NaCl-type BaSe by PBE+SOC => calculated band gap E_g 1.80 eV [observed: band gap = 3.7 eV]
NaTaN2 (R-3m) by DFT (LDA) => calculated band gap E_g 1.22 eV
hexagonal Na3Sb, -2% (0001) biaxial strain by PBE0@PBE => calculated band gap E_g 1.68 eV [observed: unstrained Na3Sb (α, P63/mmc): band gap = 1.1 eV]
Sn3PbSe4 (Pm-3m) by DFT-PBEsol => calculated band gap E_g 0.00 eV
alpha-Pt2Si, under uniaxial strain of +2.25% in the [100] direction, other dimensions fixed by DFT-PBEsol => calculated band gap E_g 0.00 eV
B1 CaS, under biaxial strain of +2.4% in the (001) plane, other dimensions fixed by HSE06@PBE => calculated band gap E_g 3.60 eV [observed: unstrained CaS (Fm-3m): band gap = 4.41 eV]
KInSe2 (I4/mcm) by hybrid DFT (HSE06) => calculated band gap E_g 2.57 eV [observed: KInSe2 (C2/c): optical gap = 2.71 eV (at an unstated temperature, from a Tauc plot of absorption, on a film)]
delafossite CuInO2 by DFT (LDA) => calculated band gap E_g 0.56 eV
Li3Bi (Fm-3m, cubic), lattice parameters set to Li3Sb values by HSE06@PBE => calculated band gap E_g 0.86 eV [observed: unstrained Li3Bi (Fm-3m): band gap = 0.7 eV (thermal gap)]
zincblende ZnS (F-43m, cubic), -1.2% (001) biaxial strain by HSE06@PBE => calculated band gap E_g 3.43 eV [observed: unstrained ZnS (β, F-43m): band gap = 3.6 eV (0 K)]
ordered Zr0.75Ti0.25N (Pm-3m, cubic) by DFT (r2SCAN) => calculated band gap E_g 0.00 eV
zincblende CdTe, external pressure of 4 GPa by r2SCAN+D4 => calculated band gap E_g 1.46 eV [observed: CdTe (cubic, F-43m) at ambient pressure: band gap = 1.44 eV (direct)]
NbSiAs (P4/nmm), -1.2% biaxial strain in the (001) plane by DFT (LDA) => calculated band gap E_g 0.00 eV [observed: unstrained NbSiAs (PbFCl type, P4/nmm): band gap = 0 eV (a metal, no gap)]
rocksalt BaS, under biaxial strain of +1% in the (001) plane, other dimensions fixed by GW (G0W0@PBE) => calculated band gap E_g 3.56 eV [observed: unstrained BaS (Fm-3m): band gap = 3.78 eV]
zincblende Sn0.5Ge0.5, under biaxial strain of +3% in the (001) plane, other dimensions fixed by DFT (LDA) => calculated band gap E_g 0.00 eV
Sc2Si2O7 (C2/m, monoclinic), lattice parameters set to Y2Si2O7 values by DFT (LDA) => calculated band gap E_g 3.74 eV
B1 SrSe by GW (G0W0@PBE) => calculated band gap E_g 3.48 eV [observed: band gap = 3.81 eV (NaCl type, single crystal, 2 K, indirect, X conduction band to Γ valence band)]
B3 ZnO, under uniaxial strain of -4.5% in the [111] direction, other dimensions fixed by DFT-PBEsol => calculated band gap E_g 0.64 eV [observed: unstrained ZnO (zinc blende, F-43m): band gap = 3.27 eV]
rhombohedral LaAlO3 (R-3c, rhombohedral), external pressure of 3 GPa by DFT (r2SCAN) => calculated band gap E_g 4.38 eV [observed: LaAlO3 (R-3c) at ambient pressure: band gap = 5.6 eV (single crystal, optical measurement)]
SrGaGeH (P3m1, trigonal), +1% (0001) biaxial strain by PBE0@PBE (remark: doubtful: the step to a band edge, which was taken from another method's bands, may not hold here) => calculated band gap E_g 1.53 eV
rocksalt CaSe by hybrid DFT (HSE06) => calculated band gap E_g 2.95 eV [observed: band gap = 3.85 eV (NaCl type, single crystal, 2 K, indirect, X conduction band to Gamma valence band)]
infinite-layer CaCuO2, external pressure of 20 GPa by DFT-PBEsol => calculated band gap E_g 0.00 eV [observed: CaCuO2 (P4/mmm) at ambient pressure: band gap = 1.5 eV]
L12 MgAg3 (Pm-3m), -1.6% biaxial strain in the (001) plane by DFT-PBEsol => calculated band gap E_g 0.00 eV
Li8TeO3 (Pm-3m, cubic) by HSE06@PBE => calculated band gap E_g 2.84 eV